La3SeO3 (R-3) by SevenNet-l3i5 (machine-learned potential) -> volume 22.6 Å³/atom
Sc3O4Br (P4/mmm) by mTASK (remark: doubtful) -> hole mass (harmonic mean over directions) 0.947 m_e
Ti6AlGaN2 (Amm2) by SevenNet-0 (machine-learned potential) -> lowest optical phonon at the zone centre (negative if imaginary) 110.8 cm⁻¹
HfPtAu7 (Imm2) by r²SCAN+SOC -> density of states within about 0.2 eV of the Fermi level 0.467 states/eV per atom
Cd3HfRh8 (P3m1) by hybrid DFT (HSE06) -> volume 15.9 Å³/atom
Y2In4O9 (Cm), ε_biax = +2% in the (001) plane by DFT (r2SCAN) -> energy relative to the unstrained cell 8.497 meV/atom, mean in-plane stress, positive in tension 5.179 GPa
CdZn3O4 (P-4m2), (001) in-plane biaxial strain of -2.25%, no out-of-plane cell relaxation by PBE0 -> calculated smallest direct gap 2.530 eV, median energy of the optical transitions 9.926 eV; vs experiment: CdZn3O4 (alloy, P63mc): band gap 2.46 eV (film, near-band-edge luminescence)
MnBiAsO5 (P-1) by SCAN+rVV10 -> largest spin moment on one atom 4.538 μB
Ba2Zn2Pb (C2/c) by SOGGA -> calculated band gap 0.00 eV
C7H5Br2NO2 (P-1), under uniaxial strain of -1.5% in the [001] direction by HSE06+D3(BJ) -> volume 12.2 Å³/atom; vs experiment: unstrained C7H5Br2NO2 (P-1): volume 12.35 Å³/atom (293 K, diffraction)
TiHf2S5Se (Cm) by r²SCAN+rVV10 (remark: doubtful) -> mean electron effective mass 0.62 m_e
VClBr3 (Pmn2_1) by r²SCAN+D3(BJ) -> net magnetic moment 0.20 μB/atom
Rh2NiCuAl6 (Amm2) by DFT (r2SCAN) -> density 6.077 g/cm³, mean distance to the nearest neighbour 2.533 Å, lattice constant a 4.361 Å, lattice constant b 4.362 Å, lattice constant c 14.08 Å, mean distance from the Rh site to its 14 nearest neighbours 2.762 Å
CaBi2HfO6 (R3) by WC -> calculated smallest direct gap 3.218 eV
chalcopyrite silver indium disulfide, ε_biax = +2.25% in the (001) plane by GLLB-SC -> calculated smallest direct gap 1.483 eV; vs experiment: unstrained AgInS2 (chalcopyrite, I-42d): band gap 1.9 eV (298 K, low-temperature form)
Hf3IrAu2Al3 (P-62m), under 4 GPa pressure by DFT (PBEsol) -> density of states within about 0.2 eV of the Fermi level 0.478 states/eV per atom